DFT results

At the LDA level, CrMo2N3 (space group P-3m1) shows a formation energy of -1.07 eV/atom.
At the PBE+D3(BJ) level, SnO (stannous oxide) (space group Pmn21) shows a volume per atom of 18.7 Å³/atom. Experimentally, SnO (P4/nmm) has a volume of 18.13 Å³/atom (296 K, diffraction).
At the PET-MAD-S 1.6 (machine-learned potential) level, Ti5MoN6 (space group C2/m) (-2.4% uniaxial strain along [001]) shows a volume per atom of 9.5 Å³/atom.
According to HSE06, stannite copper cadmium tin selenide (space group I-42m) (-1.6% (001) biaxial strain) has a calculated band gap of 0.60 eV. Measurements on unstrained Cu2CdSnSe4 (I-42m) find a band gap of 0.96 eV.
According to PBEsol, Ga2AlNP2 (space group P3m1) (remark: without LO-TO splitting) has a maximum zone-center phonon frequency (no LO-TO splitting) of 580 cm-1.
At the GFN1-xTB (tight binding) level, an atomically thin sheet of CuBr (cuprous bromide) shows a calculated band gap of 3.13 eV.
At the HSEsol level, Ba3SrSn4O12 (space group Pmm2) (+2.4% uniaxial strain along [100]) shows a calculated band gap of 2.62 eV.
At the r2SCAN level, MnTe (space group P63/mmc) (+3% biaxial strain in the (11-20) plane, other dimensions held) shows a magnetic moment of 0.00 μB per atom.
At the GW (G0W0@LDA) level, LiI (lithium iodide) (space group Fm-3m) (under 2 GPa pressure) shows a calculated E_g^dir of 6.242 eV. As measured, LiI (Fm-3m) at ambient pressure has a band gap of 6.0 eV.
At the MACE-MPA-0 (machine-learned potential) level, Ta2S5 (space group I4/mmm) (at 3 GPa) shows a volume per atom of 33.0 Å³/atom.
According to PBE, Ba2TiRuO6 (space group Amm2) (remark: doubtful) has a magnetic moment of 0.07 μB per atom.
According to PBEsol, Au2In (space group P63/mmc) has a formation energy of -0.13 eV/atom.
According to r2SCAN, ZrMoP2 (space group Imm2) (+1.5% [001] uniaxial strain, lateral dimensions fixed) has a calculated band gap of 0.00 eV.
At the LDA (VWN) level, Cu6GaSi (space group Pmm2) shows a mean density of states in a window of roughly ±0.2 eV centred on E_F of 0.271 states/eV per atom.
At the PBE level, CoFe (space group Pm-3m) (remark: doubtful) shows a mean density of states in a window of roughly ±0.2 eV centred on E_F of 3.313 states/eV per atom and a mean carrier speed at the Fermi energy of 1.634 10⁵ m/s.
At the PBEsol level, ordered Ge1.5Si1.5N4 (space group Pm) (+2.25% (001) biaxial strain) shows a distance from germanium to the furthest atom in its first coordination sphere of 1.867 angstrom and a lattice strain perpendicular to the (001) planes of -1.745 %.
At the PBE0@PBE level, Ge2N2O (space group Cmc21) (under uniaxial strain of -1% in the [001] direction) shows a calculated E_g^dir of 5.244 eV.
At the PBEsol level, Ca2MnFeSi2 (space group P-4m2) shows a volume per atom of 18.7 Å³/atom.
According to SCAN, Mn2FeCo (space group P4/mmm) has an electronic density of states at the Fermi level N(E_F) of 0.470 states/eV per atom, a mean carrier speed at the Fermi energy of 3.589 10⁵ m/s, a spin polarization ratio near the Fermi energy of 69.57 % and a largest atomic spin magnetic moment of 2.972 Bohr magnetons.
According to SevenNet-0+D3(BJ) (machine-learned potential), LaNbO4 (space group P-4m2) (remark: doubtful) has a volume per atom of 12.3 Å³/atom. In the lab, LaNbO4 (C2/c) shows a volume of 13.85 Å³/atom (diffraction).
At the PBEsol level, InSbNi2O6 (space group R3) (-2% (0001) biaxial strain) shows a largest atomic spin magnetic moment of 1.369 Bohr magnetons, a strain energy per atom of 7.799 meV per atom and a direction-averaged in-plane stress σ_ip (positive for tension) of -5.751 GPa. Measurements on unstrained InSbNi2O6 (trigonal corundum-related Ni3TeO6 type, R3) find an ordered moment of 1.89 μB (for Ni, 1.7 K, neutron powder diffraction).
At the PBEsol level, Ga7PAs6 (space group R3) shows an isotropic aggregate V_S of 2.939 km/s and a Debye temperature derived from elastic moduli of 345.0 K.
According to r2SCAN+rVV10, Sn4Si4C5Ge3 (space group Pm) (-2.25% (100) biaxial strain) has a calculated band gap of 0.00 eV.
At the r2SCAN level, an atomically thin sheet of ordered InTe0.5Se0.5 (-1% equibiaxial in-plane strain) shows a hole effective mass m_h* harmonically averaged over directions of 0.856 m_0, a strain energy per atom of 1.383 meV per atom and an average in-plane stress (tensile positive) of -0.347 N/m.